Cs2Li2TiO4 (space group P-1); DD-r2SCANH; calculated largest energy gap near the Fermi level: 7.227 eV; calculated ε(lowest unoccupied) − ε(highest occupied): 7.227 eV
Sr2AlNbO6 (space group I4/m), neutral O vacancy (site 2 of 2), 40-atom cell; r2SCAN; calculated largest energy gap near the Fermi level: 2.775 eV; calculated ε(lowest unoccupied) − ε(highest occupied): 0.638 eV
NaSrRhF6 (space group P312), neutral O interstitial, 27-atom cell; r2SCAN+D3(BJ) (remark: doubtful); calculated largest energy gap near the Fermi level: 0.751 eV
Mg2AgInSe4 (space group I-42m, #121), Au atom occupying a Mg lattice site, Au doping level: 6.25%; HSE06; calculated largest energy gap near the Fermi level: 1.192 eV; total spin moment ms of the cell: 1 μB; highest spin moment of any atom: 0.239 μB
AgInSnTe4 (space group I-4, #82); HSE06; calculated largest energy gap near the Fermi level: 1.376 eV; calculated ε(lowest unoccupied) − ε(highest occupied): 1.376 eV
wurtzite zinc monoxide, Te atom occupying a Zn lattice site, Te doping level: 12.5%; DD-RSH-CAM (remark: doubtful); calculated largest energy gap near the Fermi level: 2.678 eV [lab value: undoped ZnO (hexagonal, P63mc): band gap = 3.3 eV]
SnBr2 (space group P63/m), neutral Sn-on-Br antisite (2-fold site), 36-atom cell; HSE06; calculated largest energy gap near the Fermi level: 1.310 eV; calculated ε(lowest unoccupied) − ε(highest occupied): 0.820 eV; total spin moment ms of the cell: 1 μB; highest spin moment of any atom: 0.228 μB [lab value: undoped SnBr2 (Pnma): band gap = 3.4 eV]
ZrV2O7 (zirconium pyrovanadate) (space group Pa-3, #205); vdW-DF-cx; calculated largest energy gap near the Fermi level: 2.651 eV; calculated ε(lowest unoccupied) − ε(highest occupied): 2.651 eV [lab value: optical gap = 2.05 eV (ceramic, 298 K, UV-vis absorption)]
ZnCN2 (zinc carbodiimide) (space group I-42d, #122), Hg atom occupying a Zn lattice site, site fraction 1/12; DSH; calculated largest energy gap near the Fermi level: 5.515 eV; calculated ε(lowest unoccupied) − ε(highest occupied): 5.515 eV [lab value: undoped ZnCN2 (I-42d): band gap = 4.32 eV (indirect gap)]
wolframite-type magnesium molybdate, Ge atom occupying an O lattice site (next to 1 Mg and 2 Mo), site fraction 1/16; HSE06; calculated largest energy gap near the Fermi level: 1.697 eV; total spin moment ms of the cell: 0.000 μB [lab value: undoped MgMoO4 (C2/m): band gap = 4.97 eV (single crystal, optical absorption edge)]
magnesium aluminium oxide spinel, Co atom occupying a Mg lattice site, site fraction 1/8; DD-RSH-CAM; calculated largest energy gap near the Fermi level: 8.871 eV; calculated ε(lowest unoccupied) − ε(highest occupied): 8.871 eV; total spin moment ms of the cell: 3 μB; highest spin moment of any atom: 2.726 μB
ordered GeSe0.4Te0.6 (space group Cm, #8), neutral vacant Ge site (site 4 of 5), 30-atom supercell; HSE06 (remark: doubtful: the k-mesh, or the interpolation on it, may be too coarse); calculated largest energy gap near the Fermi level: 0.773 eV
GeS2 (germanium disulphide) (space group I-42d, #122), Te atom occupying a S lattice site, site fraction 1/32; HISS; calculated largest energy gap near the Fermi level: 3.425 eV; calculated ε(lowest unoccupied) − ε(highest occupied): 3.425 eV [lab value: undoped GeS2 (phase not stated): band gap = 3.4 eV]
K3SiTe3 (space group C2/m, #12), B atom occupying a Si lattice site, site fraction 1/4; r2SCAN+D4; calculated largest energy gap near the Fermi level: 1.462 eV; calculated ε(lowest unoccupied) − ε(highest occupied): 0.601 eV
Fr4ZnP2 (space group R-3m); DD-r2SCANH; calculated largest energy gap near the Fermi level: 1.507 eV; calculated ε(lowest unoccupied) − ε(highest occupied): 1.507 eV
MgCd2S2Te (space group P3m1, #156), neutral O interstitial defect, 24-atom supercell; HSE06; calculated largest energy gap near the Fermi level: 1.486 eV; calculated ε(lowest unoccupied) − ε(highest occupied): 1.486 eV